[LDA] Ge2STe (Pm), neutral Te vacancy, 32-atom cell, from the pure elements (remark: doubtful): defect formation energy = 1.7 eV
[GGA-PBE] monoclinic AlGaO3: formation energy per atom = -2.4 eV per atom
[GGA-PBEsol] hcp Co (P63/mmc): net magnetization = 1.6 μ_B/atom [experiment: saturation moment per atom = 1.72 μB (single crystal, Magnetization curves down to 2.4 K)]
[GGA-PBEsol] ZnGaInO4 (R3m), V(Ga)⁰ defect, supercell of 28 atoms: net μ_spin per cell = 3 Bohr magnetons, largest atomic spin magnetic moment = 0.378 Bohr magnetons
[LDA] WTe2, Sc substituting for W in a sheet, 1 in 12: substitutional energy = -0.8 eV
[PBE+D3(BJ)] CdCl2 (R-3m), 2D slab, 4-layer: IP = 7.9 eV
[PET-OMat-S (machine-learned potential)] Mg2Zn2SeTe3 (Pm), Sb substituting for Te (site 3 of 3), under +2% of biaxial strain in the (001) plane ({0001} on the underlying hexagonal axes), 1 in 12: substitutional energy = 2.0 eV
[GGA-PBEsol] ZnCdTe2 (P3m1), H(i)⁰ defect, 36-atom supercell, referenced to the pure elements (remark: doubtful): defect formation energy = 1.8 eV
[rSCAN] YCI, 2D slab: E_vac − EF = 4.5 eV
[r2SCAN+D3(BJ)] SnO2 (P-3m1), 2D slab, layer number N = 1: EA = 5.6 eV [experiment: SnO2 (P42/mnm): electron affinity = 4.8 eV]
[GGA-PBE] InGa2PAs2 (P3m1): lattice constant a = 4.108 Å, cell parameter along the c axis = 10.12 Å, D_calc = 4.883 g/cm^3, ⟨dNN⟩ = 2.496 Å, minimum distance between any two atoms = 2.475 Å
[LDA] HgZnMgTe3(100) slab (Imm2), d_slab = 11.2 Å: calculated bandgap energy = 1.1 eV
[GGA-PBEsol] AlCr2, (110) thin film, thickness ≈ 8 Å: lattice constant a = 4.131 Å, unit-cell parameter b = 8.574 Å, ⟨dNN⟩ = 2.332 Å, vertical distance between the top and bottom atoms = 6.638 Å
[HSE] beta-Si3N4: calculated bandgap energy = 5.8 eV [experiment: Si3N4 (amorphous): band gap = 5.0 eV (298 K)]
[GGA-PBEsol] Hf4CN3 (Pm-3m), neutral Hf vacancy (next to 6 N), 32-atom cell: N(E) within ~0.4 eV of EF = 0.222 states/eV per atom
[r²SCAN] B1 MgO: calculated bandgap energy = 5.7 eV [experiment: band gap = 7.8 eV (magnesia)]
[r²SCAN] RhSn (P213): lattice constant a = 5.160 Å, D_calc = 10.71 g/cm^3, ⟨dNN⟩ = 2.699 Å, minimum distance between any two atoms = 2.699 Å [experiment: a = 5.133 Å (FeSi type (B20))]
[vdW-DF-C09] ZnSiAsBi(11-20) slab (R3m), d_slab = 8.3 Å: IP = 4.6 eV
[r²SCAN] Co2LaGe(11-20) slab (R-3m), d_slab = 4.0 Å: E_vac − EF = 3.3 eV
[HSE] LaYGeI2 (R3m), sheet, 2 layers (remark: doubtful: the run may have ended in a false, metastable or unconverged electronic or spin state): calculated bandgap energy = 0.3 eV
[GGA-PBEsol] SnGe2Te2Se (P1) (remark: doubtful: the gap is so narrow that the bands may be inverted): effective mass of electrons = 0.20 m₀
[rVV10] α-GeS, 2D slab, 4-layer (remark: doubtful): effective mass of electrons = 1.85 m₀
[GGA-PBEsol] Si2CGe (P-4m2), neutral Ge-on-Si antisite (next to 2 C), 32-atom cell, from the pure elements: defect formation energy = 0.4 eV
[GGA-PBEsol] GeSiC2(11-20) slab (R3m), hydrogen-terminated film, 4.7 Å thick: slab thickness between the outermost non-H nuclei = 3.200 Å, shortest distance between non-H atoms = 1.870 Å
[GGA-PBE] RuOsAs4(110) slab (P2/m), d_slab = 5.3 Å: γ_surf = 0.7 J/m^2
[HSE] Nd2NiO4 (I4/mmm): largest atomic spin magnetic moment = 2.810 Bohr magnetons [experiment: Nd2NiO4 (P42/ncm): ordered moment = 3.2 μB (for Nd, at 1.5 K, by neutron diffraction, on a polycrystal)]
[r²SCAN] cubic SbNa3(110) slab, d_slab = 5.3 Å: IP = 3.0 eV [experiment: SbNa3 (P63/mmc): ionisation energy = 3.1 eV (film, photoelectric threshold energy, photoemission threshold)]
[r2SCAN+rVV10] FeV (Pm-3m) (remark: doubtful): N(E) within ~0.2 eV of EF = 0.861 states/eV per atom, average electron speed at the Fermi level = 3.770 10⁵ m/s, spin polarisation in the vicinity of the Fermi level = 52.29 %, largest atomic spin magnetic moment = 1.838 Bohr magnetons [experiment: ordered moment = 0.91 μB (for Fe, ordered alloy, average Fe moment)]
[LDA] Hf4Se3S5 (Cm), 2D slab, 2-layer: IP = 6.1 eV
[GGA-PBEsol] Rb2K2Al3GaH16 (C2/m): atomic volume = 12 Å^3/atom
[HSEsol] GaLiS2 (P3m1): calculated largest eigenvalue gap in the neighborhood of the Fermi level = 1.696 eV, calculated E_LUMO − E_HOMO = 1.696 eV [experiment: GaLiS2 (orthorhombic Pna21): band gap = 4.15 eV (single crystal, optical absorption)]
[LDA] Ti5HfN6(100) slab (C2/m), d_slab = 13.5 Å: γ_surf = 3.2 J/m^2